DFT results

Formula; Space group; System; Theory; Remark; Result; experiment
H2InI5; #1; -; MACE-MPA-0+D3(BJ) (machine-learned potential); -; volume 35.2 Å³ per atom; -
SbTe5; #10; (001) plane strained biaxially by +1%; PET-OMAD-S (machine-learned potential); -; volume 31.4 Å³ per atom; -
intermetallic RuNiAgAl2; #107; +2.25% equibiaxial strain in (001), other strain components zero; v2-sregTM; -; density of states N(E) averaged over approximately EF ± 0.2 eV 0.404 states/eV per atom; -
manganese oxide MnO; #36; -; PBEsol; -; "maximum zone-centre vibrational frequency of the computational cell 495.6 cm^-1; max. atomic spin moment ms 3.713 Bohr magnetons"; MnO (Fm-3m): ordered moment 4.79 μB (for Mn)
BaSrCuO2Se; #139; (001) plane strained biaxially by +1.5%; PBEsol; -; "density of states N(E) averaged over approximately EF ± 0.4 eV 0.389 states/eV per atom; E_strain 5.266 meV atom⁻¹; mean biaxial stress (tension positive) 2.889 GPa"; -
indium telluride In4Te3; #166; -; optB86b-vdW; -; volume 30.7 Å³ per atom; In4Te3 (Pnnm): volume 31.62 Å³/atom (diffraction)
intermetallic LaIr2Zn2; #139; -; PBEsol; -; formation energy -0.33 eV/atom; -
Ta2Hf5; I4/mmm; -; optB88-vdW; -; calculated VBM–CBM gap 0.00 eV; -
magnesium cadmium tin telluride Mg2CdSn2Te5; #160; -; PET-MAD-S 1.6 (machine-learned potential); without LO-TO splitting; highest-frequency Γ mode without LO–TO splitting 255 cm^-1; -
Cu2PSe4; #121; -; PBEsol; -; formation energy -0.11 eV/atom; -
AuCu2VSe4; P-42m; -; HISS+SOC; -; "calculated direct band gap 1.968 eV; hole eff. mass (directional harmonic avg.) 0.497 m_e; shear modulus (VRH average) 18.91 GPa; modulus of elasticity (Hill average) 47.70 GPa; elastic stiffness constant C11 64.10 GPa; elastic stiffness constant C12 14.36 GPa"; -
intermetallic NbRu3Co2; #187; -; rMS-RPBEl; -; formation energy 0.19 eV/atom; -
TaTiSn2C4; P3m1; -; optPBE-vdW; -; density of states N(E) averaged over approximately EF ± 0.2 eV 0.233 states/eV per atom; -
titanium tin carbide TiSn3C4; #156; -; PET-OMAD-S (machine-learned potential); -; bulk modulus B 138 GPa; -
Sr2CdB2O6; #12; -; HISS; -; calculated VBM–CBM gap 5.98 eV; -
titanium tin selenide TiSn3Se8; #10; +2.4% axial strain in the [100] direction; r2SCAN+D3(BJ); -; calculated VBM–CBM gap 0.00 eV; -